Calculated properties

GFN1-xTB (tight binding) run on zinc-blende AgCl, +3% strain applied along the [110] axis finished: volume per atom = 27.8 Å3/atom [measured: unstrained AgCl (Fm-3m): volume = 21.33 Å³/atom (diffraction)]
PBEsol run on ZrSi₅N₈ [#166] finished: E_f = -0.98 eV atom⁻¹
WC run on GaIn₃P₄ [#65] (remark: doubtful: it includes the strain energy of another functional's geometry) finished: E_f = -0.03 eV atom⁻¹
PBE run on K4P3I3 [Cm] finished: volume per atom = 48.5 Å3/atom
MACE-MPA-0 (machine-learned potential) run on YScIn2N4 [Imma], Imma order with 62% unlike pairs finished: VRH shear modulus G = 99.57 GPa, Young's modulus (Voigt–Reuss–Hill average) = 247.2 GPa, highest zone-center phonon frequency of the computed cell = 549.8 1/cm, ΔE relative to the Cmmm configuration = 7.414 meV/atom, Poisson's ratio (Hill) = 0.241, polycrystalline longitudinal elastic wave velocity vl = 6.615 km s⁻¹
PBEsol run on GeSiCSn [#156] finished: E_f = 0.39 eV atom⁻¹
PBEsol run on hcp Os finished: DOS within ~0.2 eV of EF = 0.575 states/eV per atom, avg. Fermi velocity vF = 7.955 10⁵ m/s
PBE run on Pb₄S₂SeTe [#65] finished: volume per atom = 30.0 Å3/atom
LDA run on TaNbCr4 [F-43m], +2% biaxial strain in the (001) plane finished: DOS within ~0.2 eV of EF = 1.029 states/eV per atom
SCAN run on wurtzite InSb [P63mc] (remark: doubtful: it includes the strain energy of another functional's geometry) finished: E − EZB = 10.62 meV/atom
r2SCAN run on NbZrCSi [#160] finished: volume per atom = 15.1 Å3/atom
PBEsol run on defect chalcopyrite Ga₂HgS₄, +1% (001) biaxial strain finished: static dielectric constant κ = 11.7
PBEsol run on Zn₃Mg₂O₅ [#119], -1.5% strain applied along the [001] axis (remark: doubtful: the differences between the cells may be largely numerical noise or rounding) finished: mh* (harmonic average over directions) = 0.966 m_0
SevenNet-l3i5 (machine-learned potential) run on InGaSb2 [P3m1] finished: volume per atom = 33.4 Å3/atom
PBE run on Co₇P₅Sb₂ [#36] finished: unit-cell parameter a = 23.67 Å, unit-cell parameter b = 6.129 Å, lattice constant c = 5.124 Å
r2SCAN run on InMo₃Te₃ [#176], +1.5% (0001) biaxial strain finished: unit-cell parameter a = 9.762 Å, lattice constant c = 4.577 Å, density ρ = 6.907 g cm⁻³, mean nearest-neighbor separation = 2.869 Å, smallest first-neighbour distance of molybdenum = 2.637 Å, largest Mo–ligand distance in the first coordination shell = 2.885 Å [measured: unstrained InMo3Te3 (Tl2Mo6Se6 type, P63/m): a = 9.326, c = 4.59 Å (powder, X-ray diffraction)]